compound, symmetry, system, lab value, method, remark, result
triclinic Ba2 O6 Pb3 Sn1, #1, -, -, DFT-LDA, doubtful: it includes the strain energy of another functional's geometry, formation energy per atom -1.88 eV atom⁻¹
monoclinic Hf2 N6 Ti3 Zr1, #12, under an applied pressure of 12 GPa, -, r²SCAN, -, unit-cell parameter a 5.337 Å; length of lattice vector b 9.245 Å; c 5.292 Å; crystallographic density D_x 9.129 g/cm³; mean NN distance 2.141 Å; shortest N–neighbor distance in the first coordination shell 2.115 Å
monoclinic Ni1 V1, #10, -, -, SevenNet-l3i5 (machine-learned potential), -, isotropic shear modulus μ (Hill approximation) 32.72 GPa; polycrystalline Young's modulus (Hill) 93.45 GPa; VRH Poisson's ratio 0.428; longitudinal wave speed c_L in a polycrystal 5.810 km/s; aggregate shear-wave velocity V_S 2.060 km/s; Debye temperature (elastic) 306.1 K
rhombohedral Ge4 Ni1 Pt3 Zr4, #160, at the lattice parameters of Ti4Pt3NiGe4, -, GGA-PBEsol, -, calculated band gap 0.98 eV
tetragonal Cu1 O1 Te1 Y1, #129, -, -, GGA-PBEsol, -, static relative permittivity 19.6
monoclinic Al3 Cu1 Lu2, #8, -, -, HSE12s, -, mean density of states in a window of roughly ±0.2 eV centred on E_F 0.508 states/eV per atom
orthorhombic I1 Se1 Y1, #59, -, -, rVV10, -, formation energy per atom -1.86 eV atom⁻¹
orthorhombic Al1 Ga1 Rh4 Sn2, #47, at the lattice parameters of Co4GaAlSn2, -, MACE-MPA-0 (machine-learned potential), without LO-TO splitting, highest phonon wavenumber at q = 0 (without LO–TO splitting) 363 1/cm
monoclinic Ag2 Bi2 K3 Rb1, #6, -, -, PET-OMat-S+D3(BJ) (machine-learned potential), -, formation energy per atom -0.29 eV atom⁻¹
monoclinic Cd1 Cu2 Pb1 S1 Te3, #8, -, -, GGA-PBEsol, without LO-TO splitting, highest phonon wavenumber at q = 0 (without LO–TO splitting) 287 1/cm
cubic Bi1 Ga1 Mg1, #216, -, -, DFT-LDA, -, bulk modulus B 45 GPa
orthorhombic Br1 I1 Lu2 S2, #25, -, -, r2SCAN+D4, -, calculated band gap 2.95 eV
rhombohedral B1 Ga5 In1 P7, #160, -, -, r²SCAN, without LO-TO splitting, highest phonon wavenumber at q = 0 (without LO–TO splitting) 720 1/cm
rhombohedral Au3 K1 Na2 P1 Sb1, #160, -, -, GGA-PBEsol, -, volume 24.2 Å³ per atom
monoclinic As4 Ca3 Ga2, #15, -, -, HSE, -, mean separation ⟨d⟩ between calcium and its 4 closest neighbors 2.995 Å
trigonal Ca2 Cl2 S1, #164, -, -, DFT-LDA, -, elastic constant C33 30.88 GPa; elastic constant C44 13.78 GPa; VRH Poisson's ratio 0.266
orthorhombic Co2 Ta3 W1, #42, -0.75% biaxial strain parallel to (001), -, PBEsol+DMFT, -, largest local d moment surviving at long times in the paramagnet 0.068 Bohr magnetons; max. instantaneous d moment 1.439 Bohr magnetons; mass enhancement m*/m 1.075
cubic Au1 Hf1 Pt1 Zn1, #216, -, -, GGA-PBEsol, -, VRH Poisson's ratio 0.458; longitudinal wave speed c_L in a polycrystal 3.512 km/s; aggregate shear-wave velocity V_S 0.981 km/s; Debye temperature (elastic) 130.5 K
Y2TiAl9, P-3m1, -, -, HSE, -, calculated band gap 0.00 eV
hexagonal B2 Co3 Y1, #191, under an applied pressure of 15 GPa, B2 Co3 Y1 (P6/mmm) at ambient pressure: volume = 11.11 Å³/atom (diffraction), GGA-PBEsol, -, volume 9.9 Å³ per atom
orthorhombic Mg2 S1 Te3 Zn2, #25, -, -, r2SCAN-L, -, formation energy per atom -0.85 eV atom⁻¹
tetragonal Mn1 Pt5, #123, -, -, DFT-LDA, not the ground state, mean density of states in a window of roughly ±0.2 eV centred on E_F 1.432 states/eV per atom; spin polarization near E_F 15.94 %; largest atomic spin magnetic moment 3.635 Bohr magnetons
tetragonal Cd1 K2 S4 Sn1, #82, under an applied pressure of 1 GPa, -, r²SCAN, -, "frequency of the lowest Γ-point optical mode (negative values denote imaginary frequencies) 57.24 1/cm; relative permittivity ε_r (electronic contribution, averaged over directions) 4.290; directionally averaged long-wavelength refractive index 2.071; optical anisotropy Δn (n_e − n_o) -0.110"
tetragonal Ru1 Zn1 Zr2, #123, at the lattice parameters of Ti2RuZn, -, GGA-PBEsol, -, calculated band gap 0.00 eV